Calculated properties

Q: What does r²SCAN+rVV10 give for orthorhombic Bi1 N4 Pb1 Th4 (Cmmm)?
A: The atomic volume is 23.3 Å^3/atom.

Q: What does r2SCAN give for LiNi2FeO4 (I4/mmm)?
A: The net magnetic moment μ is 0.00 Bohr magnetons per atom.

Task: estimate the r²SCAN+rVV10 result for monoclinic ordered InTe$_{0.5}$S$_{0.5}$ (Pm).
Answer: compression modulus 25 GPa

Task: estimate the PBE result for Hf7O8N4 (P1).
Answer: formation energy from the elements -2.74 eV atom⁻¹

Task: estimate the DD-r²SCANH with spin-orbit coupling result for tetragonal B1 Nb1 O4 (I4$_1$/a).
Answer: computed E$_g$ 4.29 eV

Task: estimate the r²SCAN+rVV10 result for CoCl2 (Fm-3m).
Answer: computed E$_g$ 1.97 eV
Experimentally, CoCl2 (R-3m) has an optical gap of 3.35 eV (single crystal, charge-transfer absorption edge).

Task: estimate the r2SCAN result for tetragonal N2 Ni1 V2 (I4/mmm).
Answer: atomic volume 9.5 Å^3/atom

Task: estimate the r²SCAN+U result for monoclinic K$_3$MoF$_6$ (potassium hexafluoromolybdate(III)) (P2$_1$/c).
Answer: density 3.12 g/cm³ and ΔE vs. competing phases -39 meV atom⁻¹
In the lab, K3MoF6 ((NH4)3FeF6 type, Fm-3m) shows a density of 3.23 g/cm³.

Q: What does r2SCAN give for monoclinic Ga1 Li5 S4 (P2$_1$/m)?
A: The computed smallest valence-to-conduction band separation at the same k-point is 3.65 eV.

Task: estimate the r²SCAN+rVV10 result for triclinic Au1 Br6 Fe1 K2 (P-1).
Answer: maximum local moment m$_{max}$ 3.83 Bohr magnetons, saturation magnetization 0.00 T and energy change from FM to the most stable non-FM ordering -69 meV per magnetic atom

Q: What does r2SCAN give for tetragonal Be2 Ir2 U1 (I4/mmm)?
A: The density is 14.52 g/cm³, the ΔE vs. competing phases is 17 meV atom⁻¹, the cohesive energy is 6.08 eV atom⁻¹ and the N(E$_F$) is 0.70 per eV per atom.

Task: estimate the r²SCAN+rVV10 result for CsLaO2 (P-3m1).
Answer: formation energy from the elements -2.77 eV atom⁻¹

Task: estimate the r2SCAN result for tetragonal Ba1 Fe1 H8 (I-4m2).
Answer: atomic volume 9.3 Å^3/atom

Task: estimate the r2SCAN result for orthorhombic Ni2 O5 Sr2 (Ima2).
Answer: atomic volume 12.9 Å^3/atom

Task: estimate the PBEsol+DMFT at 600 K with a fixed double counting, paramagnetic result for VNiSb (F-43m) (double counting: fixed, kelvin: 600).
Answer: paramagnetic DMFT band gap 0.0 eV, effective mass enhancement from dynamical mean-field theory 3.4, γ per formula unit (DMFT) 105.3 mJ/(mol K²), DMFT long-time local moment along one axis in the paramagnetic state, maximum over sites 2.1 Bohr magnetons and largest DMFT instantaneous local moment m$_{inst}$ along the spin quantisation axis 2.69 Bohr magnetons

Q: What does r²SCAN+D4 give for rhombohedral As1 Ge1 Te1 (R3m)?
A: The density is 5.68 g/cm³ and the N(E$_F$) is 0.12 per eV per atom.

Task: estimate the r²SCAN+rVV10 result for trigonal As2 Br3 Cs3 F6 (P321).
Answer: formation energy from the elements -2.15 eV atom⁻¹

Task: estimate the r2SCAN result for Na9Ir2O9 (P-1).
Answer: atomic volume 13.5 Å^3/atom

Q: What does HSE06 give for monoclinic F6 Mn2 Zn1 (C2/m)?
A: The net magnetic moment μ is 0.56 Bohr magnetons per atom.

Task: estimate the r2SCAN result for Nb2OsB2 (P4/mbm).
Answer: computed E$_g$ 0.00 eV

Q: What does PBE give for CsCl-type HfOs?
A: The formation energy from the elements is -0.66 eV atom⁻¹.
Measurements on HfOs (Pm-3m) find a formation enthalpy of -93.4 kJ/mol.

Task: estimate the r2SCAN result for rhombohedral Be9 Lu2 Ni8 (R-3m).
Answer: atomic volume 10.6 Å^3/atom

Task: estimate the r²SCAN+U result for O'3-sodium nickel dioxide (C2/m).
Answer: atomic volume 9.8 Å^3/atom
In the lab, it shows a volume of 9.98 Å³/atom (diffraction).

Task: estimate the PET-OMat, harmonic, on a structure that the potential relaxed and DFT didn't result for Na5Pu3O12 (P-6).
Answer: MLIP-predicted lowest ω$_{opt}$(Γ) (< 0 if imaginary) -65 1/cm, maximum phonon frequency at Γ from a machine-learned interatomic potential (no NAC) 743 1/cm, lowest vibrational wavenumber among modes that double the unit cell (machine-learned force field, negative when imaginary) -65 1/cm, most negative phonon frequency (MLIP, 0 if no imaginary modes) -65 1/cm and upper limit of the phonon spectrum predicted by an ML potential 756 1/cm